{"compound": "Mn₇ZrO₁₂", "space_group": "Immm, #71", "method": "r²SCAN", "largest atomic moment [μB]": 4.04, "magnetisation [T]": 1.10, "size of the spin polarisation at Fermi level [%]": 99, "lead of parallel spins over the best other order [meV per magnetic atom]": -15}
{"compound": "Mn₂Ir", "space_group": "Pnma, #62", "method": "r²SCAN", "largest atomic moment [μB]": 3.73, "magnetisation [T]": 0.00, "size of the spin polarisation at Fermi level [%]": 0.0, "lead of parallel spins over the best other order [meV per magnetic atom]": -368}
{"compound": "Tl₄Ca₃Mn₂S₇", "space_group": "P3̄m1, #164", "method": "r²SCAN", "largest atomic moment [μB]": 4.45, "magnetisation [T]": 0.00, "lead of parallel spins over the best other order [meV per magnetic atom]": -4}
{"compound": "NaW₂O₆", "space_group": "I4mm, #107", "method": "r2SCAN+U", "remark": "the magnetic order is undecided", "largest atomic moment [μB]": 0.49, "magnetisation [T]": 0.06, "size of the spin polarisation at Fermi level [%]": 41, "lead of parallel spins over the best other order [meV per magnetic atom]": 0.0}
{"compound": "Co₂Be₂Si", "space_group": "I4/mmm, #139", "method": "r²SCAN", "largest atomic moment [μB]": 0.39, "magnetisation [T]": 0.00, "size of the spin polarisation at Fermi level [%]": 0.0, "lead of parallel spins over the best other order [meV per magnetic atom]": -3}
{"compound": "NbVF₆", "space_group": "Fm3̄m, #225", "method": "PBE", "largest atomic moment [μB]": 1.97, "magnetisation [T]": 0.00, "size of the spin polarisation at Fermi level [%]": 0.0, "lead of parallel spins over the best other order [meV per magnetic atom]": -46}
{"compound": "Sr2Ni3Te2O12", "space_group": "C2", "method": "r2SCAN+U", "largest atomic moment [μB]": 1.68, "magnetisation [T]": 0.00, "lead of parallel spins over the best other order [meV per magnetic atom]": -3}
{"compound": "Ag2TiIn", "space_group": "I4/mmm", "method": "r²SCAN", "largest atomic moment [μB]": 0.99, "magnetisation [T]": 0.00, "size of the spin polarisation at Fermi level [%]": 0.0, "lead of parallel spins over the best other order [meV per magnetic atom]": -70.9}
{"compound": "NaVO(AsO4)", "space_group": "P21/c", "method": "r²SCAN", "largest atomic moment [μB]": 0.71, "magnetisation [T]": 0.00, "lead of parallel spins over the best other order [meV per magnetic atom]": -3}
{"compound": "RbFeS₂", "space_group": "C2/c, #15", "method": "r²SCAN", "largest atomic moment [μB]": 3.27, "magnetisation [T]": 0.00, "lead of parallel spins over the best other order [meV per magnetic atom]": -588, "experimental value": "ordered moment 1.83 μB (for Fe, ordered moment quoted from Bronger and co-workers)"}
{"compound": "lithium iron dioxide", "space_group": "Fd3̄m, #227", "method": "r2SCAN+U", "largest atomic moment [μB]": 4.01, "magnetisation [T]": 1.59, "lead of parallel spins over the best other order [meV per magnetic atom]": 4.4, "experimental value": "LiFeO2 (tetragonal, I41/amd): ordered moment 4.5 μB (for Fe, 77 K)"}
{"compound": "Mn9Pd10Pb", "space_group": "P4/m", "method": "r²SCAN", "largest atomic moment [μB]": 4.17, "magnetisation [T]": 0.18, "size of the spin polarisation at Fermi level [%]": 36, "lead of parallel spins over the best other order [meV per magnetic atom]": -105}
{"compound": "CuMnF₄", "space_group": "P2₁/c, #14", "method": "r2SCAN+U", "largest atomic moment [μB]": 4.19, "magnetisation [T]": 0.63, "lead of parallel spins over the best other order [meV per magnetic atom]": -54}
{"compound": "Be₂CrF₆", "space_group": "C2/c, #15", "method": "r2SCAN+rVV10", "largest atomic moment [μB]": 3.03, "magnetisation [T]": 0.00, "lead of parallel spins over the best other order [meV per magnetic atom]": -18}
{"compound": "CrSiP₂N₆", "space_group": "C2/c, #15", "method": "r²SCAN", "largest atomic moment [μB]": 2.19, "magnetisation [T]": 0.00, "lead of parallel spins over the best other order [meV per magnetic atom]": -12}
{"compound": "Ti₂Mn₃Ge₃O", "space_group": "P6₃/mcm, #193", "method": "r²SCAN", "largest atomic moment [μB]": 3.66, "magnetisation [T]": 0.95, "size of the spin polarisation at Fermi level [%]": 0.0, "lead of parallel spins over the best other order [meV per magnetic atom]": 50}
{"compound": "Ca₂FeO₃Cl", "space_group": "P4/nmm, #129", "method": "r2SCAN+U", "largest atomic moment [μB]": 3.77, "magnetisation [T]": 0.00, "lead of parallel spins over the best other order [meV per magnetic atom]": -223, "experimental value": "ordered moment 3.89 μB (for Fe, at 4 K, by neutron diffraction, on a powder)"}
{"compound": "UNTe", "space_group": "P4/nmm, #129", "method": "r2SCAN+rVV10", "largest atomic moment [μB]": 1.10, "magnetisation [T]": 0.19, "size of the spin polarisation at Fermi level [%]": 88, "lead of parallel spins over the best other order [meV per magnetic atom]": 22}
{"compound": "ScVCrSn", "space_group": "F-43m", "method": "r2SCAN+rVV10", "largest atomic moment [μB]": 3.60, "magnetisation [T]": 0.00, "lead of parallel spins over the best other order [meV per magnetic atom]": -572.7}
{"compound": "Gd₄BiO₄Br", "space_group": "C2/m, #12", "method": "r2SCAN+rVV10", "largest atomic moment [μB]": 6.84, "magnetisation [T]": 0.00, "size of the spin polarisation at Fermi level [%]": 0.0, "lead of parallel spins over the best other order [meV per magnetic atom]": -6.1}
{"compound": "CuNiGaO₄", "space_group": "Imma, #74", "method": "r²SCAN", "remark": "the magnetic order is undecided", "largest atomic moment [μB]": 1.54, "magnetisation [T]": 0.00, "size of the spin polarisation at Fermi level [%]": 0.0, "lead of parallel spins over the best other order [meV per magnetic atom]": -1}
{"compound": "KCuFeS₂", "space_group": "I4̄m2, #119", "method": "r²SCAN", "largest atomic moment [μB]": 3.09, "magnetisation [T]": 0.00, "lead of parallel spins over the best other order [meV per magnetic atom]": -18}
{"compound": "LuMgRh₄Sn₂", "space_group": "R3̄m, #166", "method": "r²SCAN", "largest atomic moment [μB]": 0.20, "magnetisation [T]": 0.07, "size of the spin polarisation at Fermi level [%]": 35, "lead of parallel spins over the best other order [meV per magnetic atom]": 4}
{"compound": "Ta₃Ni₃BP₂", "space_group": "P6̄2m, #189", "method": "r²SCAN", "remark": "the magnetic order is undecided", "largest atomic moment [μB]": 0.08, "magnetisation [T]": 0.05, "size of the spin polarisation at Fermi level [%]": 21, "lead of parallel spins over the best other order [meV per magnetic atom]": 1}
{"compound": "GdWO4Cl", "space_group": "C2/m", "method": "r2SCAN+rVV10", "largest atomic moment [μB]": 6.87, "magnetisation [T]": 0.00, "lead of parallel spins over the best other order [meV per magnetic atom]": 0.0}
{"compound": "CoMoCl₆", "space_group": "C2, #5", "method": "r2SCAN+U", "remark": "the magnetic order is undecided", "largest atomic moment [μB]": 2.65, "magnetisation [T]": 0.00, "lead of parallel spins over the best other order [meV per magnetic atom]": -11}
{"compound": "Sr3Fe2O5Cl2", "space_group": "I4/mmm", "method": "PBE", "largest atomic moment [μB]": 3.67, "magnetisation [T]": 0.60, "experimental value": "ordered moment 4.4 μB (for Fe, neutron powder diffraction at low temperature)"}
{"compound": "CuTcOCl₃", "space_group": "Pmmn, #59", "method": "r2SCAN+rVV10", "remark": "the magnetic order is undecided", "largest atomic moment [μB]": 0.11, "magnetisation [T]": 0.00, "size of the spin polarisation at Fermi level [%]": 0.0, "lead of parallel spins over the best other order [meV per magnetic atom]": 0.0}
{"compound": "KCr₂O₄", "space_group": "P2₁/m, #11", "method": "r2SCAN+U", "remark": "the magnetic order is undecided", "largest atomic moment [μB]": 2.15, "magnetisation [T]": 0.63, "size of the spin polarisation at Fermi level [%]": 100, "lead of parallel spins over the best other order [meV per magnetic atom]": 0.0}
{"compound": "oxovanadium(IV) hydroxide", "space_group": "C2/c, #15", "method": "r2SCAN+rVV10", "largest atomic moment [μB]": 0.71, "magnetisation [T]": 0.00, "lead of parallel spins over the best other order [meV per magnetic atom]": -2}
{"compound": "UFeAl", "space_group": "P6̄2m, #189", "method": "r²SCAN", "largest atomic moment [μB]": 2.13, "magnetisation [T]": 0.15, "size of the spin polarisation at Fermi level [%]": 42}
{"compound": "AgPbCu₂Pd₃O₈", "space_group": "C2/m, #12", "method": "r²SCAN", "largest atomic moment [μB]": 0.53, "magnetisation [T]": 0.00}